crystal; symmetry; system; theory; remark; volume [Å³/atom]; measured
As3AlN3Sb; #8; -; HSE12s+SOC; -; 16; -
Al2ScYO6; #148; -; r²SCAN; -; 12; -
PdGeTe; #31; -; optPBE-vdW; -; 23; -
SnMgAs2; #33; -; PBEsol; -; 28; -
FeCuBaYO5; #99; -1% uniaxial strain along [001]; r²SCAN; not the ground state; 13; -
GaAg2BSe4; #82; -; PET-OMAD-S (machine-learned potential); -; 21; -
Pt5PdGe3; #38; -; HSE06; -; 15; -
NiSi2; #64; -; GFN1-xTB (tight binding); -; 15; NiSi2 (Fm-3m): volume = 13.17 Å³/atom (diffraction)
K2ThPbSeS3; Pm; -; PET-OMat-S (machine-learned potential); -; 30; -
La2Pd2PBiO2; #99; -; HSE06; -; 20; -
L12 PtCo3; -; -; PBEsol; -; 12; -
FePS; P21/c; -; r²SCAN+rVV10; -; 13; -
SnHfO4; #31; -; PBEsol; -; 10; -
VHfSi2C4; #156; -; HSE06; -; 12; -
InBN2; P-4m2; at 4.5 GPa; r²SCAN; -; 10; -
MgTe; #166; +1% uniaxial strain along [11-20]; r²SCAN+D3(BJ); -; 33; unstrained MgTe (P63mc): volume = 32.42 Å³/atom (diffraction)
ordered Ba0.5Sr0.5Ni2; #71; -; r²SCAN+rVV10; -; 20; -
C54 TiGe2; #70; -; r²SCAN+D3(BJ)-ATM; -; 16; volume = 15.97 Å³/atom (diffraction)
K2AuBi; Cmcm; -; Hartree-Fock; -; 41; -
Pd5Ru; #189; +1.5% uniaxial strain along [11-20]; r²SCAN+rVV10; -; 15; -
MoVF6; #148; -; HISS; -; 14; -
SnCoZn2; #194; -; HSE06; -; 16; -
TiV5; P2/m; -; HSE06; -; 14; -
Na5Ge2; #166; -; SevenNet-0 (machine-learned potential); -; 25; -
Ga2NbTiAs2; #99; -; PBEsol; -; 16; -
FeMn3Al4; P4/mmm; -; r²SCAN; -; 13; -
YCaSe2; #123; -; SG4; -; 24; -
MgSnTe2; R-3m; -; r²SCAN; -; 29; -
V2HfSrO8; #12; +1.5% uniaxial strain along [001]; PET-OMat-S (machine-learned potential); -; 16; -
Mg2BaO3; #71; -; PET-MAD-S 1.6 (machine-learned potential); -; 13; -
ZnPtZr; #189; -; SevenNet-0 (machine-learned potential); -; 18; -
PdNiGe; P4/nmm; -; rMS-RPBEl; -; 13; -